Compound; Symmetry; System; Theory; Cell volume per atom [A^3/atom]; measured
monoclinic CaPdBr₅; C2/c; -; SevenNet-0 (machine-learned potential); 32.0; -
monoclinic Ag₂CuAl; P2/m; -; DFT-HSE06; 15.7; -
monoclinic ordered CsNaMg₀.₅Zn₀.₅O₂; C2; -; MACE-MPA-0 (machine-learned potential); 17.5; -
monoclinic nickel monoaluminide; C2/m; -; DFT-PBEsol; 11.9; NiAl (Pm-3m): volume 11.96 Å³/atom (diffraction)
Mg2TiO4; P-3m1; -; DFT-PBEsol; 11.3; -
Sr3InO; Pm-3m; -; SevenNet-l3i5 (machine-learned potential); 28.9; -
orthorhombic Sc₂SeSCl₂; Pmm2; -; DFT (LDA); 22.4; -
monoclinic C₂Cl₄S₂; P2₁/c; -; HSE06+D3(BJ); 22.1; -
RuNiP; F-43m; -; SevenNet-0 (machine-learned potential); 13.2; -
GaNbO4; C2/m; +1.5% biaxial strain in the (010) plane; PET-MAD-S 1.6 (machine-learned potential); 12.7; unstrained GaNbO4 (C2): volume 12.59 Å³/atom (diffraction)
HfZr3N4; Pmmm; -; DFT (LDA); 11.5; -
triclinic ordered GaAlTe₁.₅S₀.₅Se; P1; -; DFT-PBEsol; 27.5; -